Heusler LuCu2In (Fm-3m), P = 5 GPa; DFT (PBEsol); density of states within about 0.2 eV of the Fermi level: 0.338 states/eV per atom; mean Fermi velocity: 7.004 10⁵ m/s
NbMoCu6 (P-6m2); WC; density of states within about 0.2 eV of the Fermi level: 0.893 states/eV per atom
orthorhombic TaVAsP (Imm2); r2SCAN meta-GGA; density of states within about 0.2 eV of the Fermi level: 0.335 states/eV per atom; mean Fermi velocity: 2.649 10⁵ m/s
cubic AlCu (Pm-3m); DFT (PBE); density of states within about 0.2 eV of the Fermi level: 0.344 states/eV per atom; mean Fermi velocity: 8.825 10⁵ m/s
tetragonal V4Zn5 (I4/mmm), (001) plane strained biaxially by +0.8%; AM05; density of states within about 0.2 eV of the Fermi level: 0.671 states/eV per atom
Si2CGe (R3m), +1% biaxial strain in the (0001) plane, other dimensions held; DFT (PBE); density of states within about 0.2 eV of the Fermi level: 0.196 states/eV per atom; mean in-plane stress, positive in tension: 1.820 GPa
orthorhombic HfZrTi2N4 (Pmmm), (010) plane strained biaxially by +0.8%; DFT (PBE); density of states within about 0.2 eV of the Fermi level: 0.422 states/eV per atom; energy relative to the unstrained cell: 2.550 meV/atom; mean in-plane stress, positive in tension: 4.765 GPa
FeB (Pnma); DFT-LDA; density of states within about 0.2 eV of the Fermi level: 0.827 states/eV per atom; spin polarisation near the Fermi level: -76.77 %; largest spin moment on one atom: 1.109 μB [experiment: ordered moment 1.1 μB (for Fe, 4 K, magnetisation)]
monoclinic Fe2PtNi (P2/m), (001) plane strained biaxially by -0.75%; RPBE; density of states within about 0.2 eV of the Fermi level: 0.854 states/eV per atom; mean Fermi velocity: 3.210 10⁵ m/s; spin polarisation near the Fermi level: -60.65 %; largest spin moment on one atom: 2.860 μB
hexagonal SbBN2 (P-6m2); r²SCAN+rVV10; density of states within about 0.2 eV of the Fermi level: 0.394 states/eV per atom; mean Fermi velocity: 3.768 10⁵ m/s
VZrRuN3 (P-6); DFT (PBEsol); density of states within about 0.2 eV of the Fermi level: 0.561 states/eV per atom
rhombohedral Ni4GeSi3 (R3), (0001) plane strained biaxially by -2.4%; rVV10; density of states within about 0.2 eV of the Fermi level: 0.383 states/eV per atom
MoPt2-type VNi2; DFT (PBEsol); density of states within about 0.2 eV of the Fermi level: 0.855 states/eV per atom; mean Fermi velocity: 3.478 10⁵ m/s
trigonal Ni3Si5Bi (P3m1); r2SCAN meta-GGA; density of states within about 0.2 eV of the Fermi level: 0.225 states/eV per atom
tetragonal SnGe (I-4m2), (110) plane strained biaxially by +0.5%; DFT-LDA; density of states within about 0.2 eV of the Fermi level: 0.415 states/eV per atom; mean Fermi velocity: 12.87 10⁵ m/s; energy relative to the unstrained cell: 0.535 meV/atom; mean in-plane stress, positive in tension: 0.681 GPa
cubic Ir3Pb (Pm-3m); AM05; density of states within about 0.2 eV of the Fermi level: 1.283 states/eV per atom
FeB-type titanium monoboride; DFT (PBE); density of states within about 0.2 eV of the Fermi level: 0.499 states/eV per atom
monoclinic CuZnS2 (C2/m); WC; density of states within about 0.2 eV of the Fermi level: 0.340 states/eV per atom; mean Fermi velocity: 5.583 10⁵ m/s
trigonal AgCuAl (P3m1), P = 9 GPa; r2SCAN meta-GGA; density of states within about 0.2 eV of the Fermi level: 0.280 states/eV per atom; mean Fermi velocity: 9.479 10⁵ m/s
tetragonal K5NBr2 (P4/mmm); DFT (PBEsol) (remark: doubtful); density of states within about 0.2 eV of the Fermi level: 0.190 states/eV per atom
hexagonal SnReS4 (P-6m2), uniaxially strained by -1.5% along [1-100]; PBE+D3(BJ); density of states within about 0.2 eV of the Fermi level: 0.376 states/eV per atom; energy relative to the unstrained cell: 1.075 meV/atom; uniaxial stress, positive in tension: -1.458 GPa
tetragonal SnTa2CGe2 (I-4m2); DFT (PBEsol); density of states within about 0.2 eV of the Fermi level: 0.577 states/eV per atom
hexagonal zirconium nitride (P63/mmc); DFT (PBEsol); density of states within about 0.2 eV of the Fermi level: 0.310 states/eV per atom
trigonal HfTa2C3 (P-3m1); LAK; density of states within about 0.2 eV of the Fermi level: 0.238 states/eV per atom